With DFT-PBE, we obtain for Fe2Pt3Ni3 (P-4m2) a density of states within about 0.2 eV of the Fermi energy of 0.781 states/eV per atom, an electron spin polarization in an energy window around EF of -56.94 % and a maximum local spin moment of 3.146 μB.
Calculations on Zr2TiVSi4 (Pmm2) (at p = 3 GPa) with LAK yield a density of states within about 0.2 eV of the Fermi energy of 0.442 states/eV per atom.
As measured, Si3N4 (amorphous) has a band gap of 5.0 eV (approximate value). Calculations on willemite-II Si3N4 (I-43d) with hybrid DFT (HSE06) yield a calculated energy gap of 5.52 eV.
Calculations on ScBiFe2O6 (R3) with DFT-PBE (remark: doubtful) yield an electron effective mass m* of 4.22 mₑ.
In experiments on Mn3AlC (Pm-3m), a = 3.869 Å (powder, X-ray diffraction). Calculations on Mn3AlC (Pm-3m) (ferromagnetic order) with DFT-PBE yield a unit cell dimension a of 3.808 Å, a theoretical density of 6.129 g/cm3 and an average nearest-neighbor distance ⟨dNN⟩ of 2.062 Å.
With MACE-MPA-0 (machine-learned potential), we obtain for Pb2Sn2SeTe3 (Pmmm) an enthalpy of formation of -0.39 eV/atom.
Calculations on BaSrTi2O6 (Pm) (under biaxial strain of +1.6% in the (100) plane) with MACE-MPA-0 (machine-learned potential) yield a cell volume per atom of 13.0 Å³ per atom.
In experiments on GeSe (Pnma) at ambient pressure, the volume is 22.91 Å³/atom (diffraction). Calculations on cubic GeSe (at p = 2 GPa) with DFT-PBEsol yield a cell volume per atom of 20.8 Å³ per atom.
Calculations on Fe3Au3O8 (R32) (under biaxial strain of -2% in the (0001) plane) with CHGNet 0.3.0 (machine-learned potential) yield an energy relative to the unstrained structure of 2.723 meV per atom and a half-trace of the in-plane stress tensor (compression negative) of -1.553 GPa.
Experimentally, unstrained Zn3InGaO6 (R-3m) has an electron mass of 0.2 m_e (Seebeck coefficient against carrier density). Calculations on Zn3InGaO6 (R3m) (+2% uniaxial strain along [0001]) with DFT (LDA) yield an electron effective mass m* of 0.15 mₑ.
Calculations on CrFePtNi (Pmm2) with DFT-PBEsol yield a unit cell dimension a of 2.625 Å, a lattice constant b of 3.621 Å, a unit-cell edge length c of 5.105 Å, a theoretical density of 12.37 g/cm3 and an average nearest-neighbor distance ⟨dNN⟩ of 2.416 Å.
With PBE+D3, we obtain for BaGeO3 (R32) (remark: doubtful) a harmonic average of the effective mass of holes over crystal directions of 2.134 mₑ.
Calculations on PtPd4 (R-3m) (+1% [0001] uniaxial strain) with EAM (force field) yield an energy relative to the unstrained structure of 0.856 meV per atom and an axial stress under uniaxial loading (tensile positive) of 1.896 GPa.
With DFT-PBE, we obtain for TiNb (Cmmm) (+2% biaxial strain in the (010) plane) a unit cell dimension a of 3.327 Å, a lattice constant b of 4.522 Å, a unit-cell edge length c of 4.734 Å, a theoretical density of 6.564 g/cm3, an average nearest-neighbor distance ⟨dNN⟩ of 2.807 Å and a shortest Ti–neighbor distance in the first coordination shell of 2.807 Å.
With DFT-PBEsol, we obtain for LiInO2 (R-3m) an electron effective mass m* of 0.32 mₑ.
With hybrid DFT (HSE06), we obtain for Sc2O2S (I4/mmm) (on the lattice of Sc2O2Se) a calculated energy gap of 2.53 eV.